Computed values

PET-OMAD-S (machine-learned potential) run on InAl4Sb5 (R3m) finished: heat of formation = -0.10 eV per atom
DFT (PBEsol) run on In3Ga2AlN6 (P3m1), +1% uniaxial strain along [0001] finished: a-axis lattice constant = 3.326 angstrom, lattice constant c = 16.68 angstrom, ρ_calc = 6.182 g/cm3, average nearest-neighbor distance = 2.010 angstrom, shortest N nearest-neighbour distance = 1.891 angstrom, longest center-to-vertex distance in the N coordination polyhedron = 2.180 angstrom
DFT (PBEsol) run on HfTa2W2Cr (C2/m), on the lattice of TiTa2W2Cr finished: calculated VBM–CBM gap = 0.00 eV
r2SCAN meta-GGA run on RuWO5 (Amm2) finished: density of states N(E) averaged over approximately E_F ± 0.2 eV = 0.234 states/eV per atom
DFT (PBEsol) run on TaZrSe4 (P2/m) finished: density of states N(E) averaged over approximately E_F ± 0.2 eV = 0.366 states/eV per atom
DFT (PBEsol) run on Ge2ZrNbO6 (Pmm2) (remark: without LO-TO splitting) finished: ω_max(Γ) = 731 cm^-1
PET-MAD-S 1.6 (machine-learned potential) run on HfTa3Si4 (Pm) finished: lowest optical-branch frequency at the BZ center (negative for an imaginary mode) = 112.1 cm^-1
MACE-MPA-0 (machine-learned potential) run on Ti4CrC5 (R-3m), -0.5% biaxial strain in the (0001) plane finished: cell volume per atom = 9.7 Å³ per atom
r2SCAN meta-GGA run on ordered Hf0.25Ti0.25Zr0.5O2 (P-1), +1.5% biaxial strain in the (001) plane finished: cell volume per atom = 12.3 Å³ per atom
revTPSS run on CdHgZnTe3 (Imm2) finished: harmonic mean of the directional hole effective masses = 0.121 m_e
DFT (PBE) run on ordered Na3OCl0.5Br0.5 (P4/mmm) finished: heat of formation = -1.44 eV per atom
revPBE run on LaLuAl2O6 (P-3m1) finished: effective mass of electrons = 0.40 m_e
DFT (PBE) run on TiVCd (I4mm) finished: density of states N(E) averaged over approximately E_F ± 0.2 eV = 1.017 states/eV per atom, mean magnitude of the group velocity on the Fermi surface = 2.500 10⁵ m/s
DFT-LDA run on SnMg (Fm-3m) (remark: without LO-TO splitting) finished: ω_max(Γ) = 210 cm^-1
r2SCAN meta-GGA run on BaSr2Ti3O9 (P4/mmm), -1.6% biaxial strain in the (001) plane finished: a-axis lattice constant = 3.879 angstrom, lattice constant c = 11.95 angstrom, ρ_calc = 5.542 g/cm3, average nearest-neighbor distance = 2.110 angstrom, shortest O nearest-neighbour distance = 1.939 angstrom, longest center-to-vertex distance in the O coordination polyhedron = 2.047 angstrom
DFT (PBE) run on HfMoP2 (Imm2), -1.2% uniaxial strain along [100] finished: calculated VBM–CBM gap = 0.00 eV
DFT (PBE) run on TiTa (R-3m) finished: density of states N(E) averaged over approximately E_F ± 0.2 eV = 1.546 states/eV per atom, mean magnitude of the group velocity on the Fermi surface = 4.022 10⁵ m/s, energy per atom referenced to the P-6m2 structure = -10.29 meV per atom
PBE0@PBE run on ordered WS1.5Te0.5 (P3m1), +1% uniaxial strain along [1-100] finished: calculated VBM–CBM gap = 1.62 eV
DFT (PBE) run on CuIn (Pm-3m) finished: ρ_calc = 8.273 g/cm3, average nearest-neighbor distance = 2.854 angstrom, a-axis lattice constant = 3.296 angstrom, average distance from the Cu site to its 8 nearest neighbors = 2.854 angstrom
DFT-LDA run on SiGe (R-3m), -0.5% biaxial strain in the (11-20) plane (remark: without LO-TO splitting) finished: ω_max(Γ) = 485 cm^-1 [measured: Si0.5Ge0.5 (diamond-type random alloy, Fd-3m): highest zone-centre phonon 490 cm⁻¹ (film, 300 K, Raman scattering)]
rSCAN run on TiSiC2 (R3m) finished: harmonic mean of the directional hole effective masses = 1.371 m_e
r²SCANh run on orthorhombic La2TiO5, +0.8% uniaxial strain along [100] finished: calculated smallest valence-to-conduction band gap at the same k-point = 4.882 eV
HSE03 run on GaBNSb (P-6m2) finished: calculated VBM–CBM gap = 0.00 eV
PET-OMat-S (machine-learned potential) run on InBNAs (R3m) finished: cell volume per atom = 15.3 Å³ per atom
PET-OMat-S (machine-learned potential) run on RuCo2NiSi8 (P2/m), +1% biaxial strain in the (001) plane, other dimensions held finished: E_strained − E_unstrained = 3.192 meV per atom, average in-plane stress (tensile positive) = 3.679 GPa
r2SCAN meta-GGA run on Si2CGe (I-42d), +1% biaxial strain in the (001) plane finished: a-axis lattice constant = 5.021 angstrom, lattice constant c = 9.570 angstrom, ρ_calc = 3.877 g/cm3, average nearest-neighbor distance = 2.058 angstrom, shortest C nearest-neighbour distance = 1.956 angstrom, longest center-to-vertex distance in the C coordination polyhedron = 1.956 angstrom
MACE-MPA-0 (machine-learned potential) run on BAlAsSb (Pmm2) (remark: doubtful: it relaxed to a cell whose proportions differ from the given one's by over 8%) finished: cell volume per atom = 20.4 Å³ per atom
HSE06@PBE run on ordered Ga0.75Al0.25As (Pm), +1% biaxial strain in the (001) plane finished: calculated VBM–CBM gap = 1.35 eV [measured: Ga0.75Al0.25As (alloy, F-43m): band gap 1.81 eV (film, 300 K, direct, reflectivity)]
r2SCAN meta-GGA run on h-magnesium oxide, at 4 GPa finished: lowest optical-branch frequency at the BZ center (negative for an imaginary mode) = 301.0 cm^-1
r²SCAN+rVV10 run on KAlRu2O6 (Imm2), +1% biaxial strain in the (001) plane finished: calculated VBM–CBM gap = 0.00 eV
DFT (PBE) run on GaAl2P3 (I-4m2) finished: calculated smallest valence-to-conduction band gap at the same k-point = 1.835 eV
MACE-MPA-0 (machine-learned potential) run on VSn2 (P6422) finished: heat of formation = 0.20 eV per atom